formula	space group	system	method	calculated band gap E_g [eV]	experiment
orthorhombic hafnium(IV) oxide	Pca2₁	-	PBE	4.48	HfO2 (P21/c): band gap = 5.9 eV
WMoSe2Te2	P3m1	+2% biaxial strain in the (0001) plane	PW91	0.41	-
monoclinic Ta₃Nb₂C₅	Cm	+1% uniaxial strain along [001]	PBEsol	0.00	-
orthorhombic RbNbWO₆	Imma	on the lattice of CsNbWO6	r2SCAN	3.12	-
Ca3Mn2O7	Cmcm	-	PBEsol	0.38	Ca3Mn2O7 (Cmc21): band gap = 1.29 eV (polycrystal, 295 K, diffuse reflectance)
rhombohedral Zn₂SSe	R3m	+1.6% uniaxial strain along [0001], other dimensions held	HSE06@PBE	2.46	-
hexagonal NiCo₂SiGe	P6̄m2	-1.5% biaxial strain in the (0001) plane	PBE	0.00	-
CdHgTe2	Cm	Cm order with 56% unlike pairs	PBEsol	0.00	-